Computed values

formula  case  theory  theoretical minimum direct energy gap [eV]  expt.
orthorhombic barium silicide  +1.6% (010) biaxial strain  HSE  1.551  BaSi2 (Pnma): smallest direct gap 1.39 eV (film, 500 nm, 295 K, direct absorption edge from photocurrent spectrum)